{"formula": "In2AsSb", "sg": "P4/nmm", "case": "(101) surface, 8.5 Å film", "xc": "HSE", "calculated band gap [eV]": 0.00, "observed": "InAs0.50Sb0.50 (alloy, zinc blende, F-43m): band gap 0.11 eV (film, 5 K, magneto-infrared transmission)"}
{"formula": "Ta2NbAsP2", "sg": "Amm2, no. 38", "xc": "vdW-DF", "calculated band gap [eV]": 0.00}
{"formula": "VPd2Cu", "sg": "P4/mmm, no. 123", "case": "(1 1 0)-oriented surface, 7.7 Å film", "xc": "HSE", "calculated band gap [eV]": 0.00}
{"formula": "Mg3MnO4", "sg": "I4/mmm, no. 139", "case": "(1 0 0)-oriented surface, 4.3 Å film", "xc": "PBEsol+SOC", "remark": "not the ground state", "calculated band gap [eV]": 0.32}
{"formula": "Mg6InGa5", "sg": "C2/m, no. 12", "xc": "GGA-PBEsol", "calculated band gap [eV]": 0.00}
{"formula": "AuSbO2", "sg": "R-3m, no. 166", "xc": "r²SCAN", "remark": "doubtful: the gap is so narrow that the bands may be crossed or inverted", "calculated band gap [eV]": 0.08}
{"formula": "ordered Si0.25Ge0.75O2", "sg": "Cc, no. 9", "xc": "HSE", "calculated band gap [eV]": 5.63}
{"formula": "ZrHf2Se", "sg": "Cmcm, no. 63", "xc": "r²SCAN", "calculated band gap [eV]": 0.00}
{"formula": "Y3Pd4Ga4", "sg": "Immm, no. 71", "xc": "mBEEF", "calculated band gap [eV]": 0.00}
{"formula": "Ti2NbGe6", "sg": "C222, no. 21", "xc": "HSE", "calculated band gap [eV]": 0.00}
{"formula": "wolframite-type scandium orthotantalate", "xc": "MS1", "calculated band gap [eV]": 4.45}
{"formula": "BiAsS3", "sg": "Pnma, no. 62", "case": "(0 1 0)-oriented surface, 5.7 Å film", "xc": "HSE", "calculated band gap [eV]": 1.78}
{"formula": "In2S3", "sg": "Pbam", "case": "sheet, 1 layer", "xc": "r2SCAN+D3(BJ)", "calculated band gap [eV]": 2.45, "observed": "bulk In2S3 (I41/amd): band gap 2.1 eV"}
{"formula": "FePt2Ni8", "sg": "C2/m", "xc": "HISS", "calculated band gap [eV]": 0.00}
{"formula": "InSbO3", "sg": "R-3, no. 148", "case": "ultrathin sheet, 2 layers", "xc": "HSEsol", "calculated band gap [eV]": 4.24}
{"formula": "In2BP3", "sg": "I-4m2", "xc": "HSE", "calculated band gap [eV]": 1.07}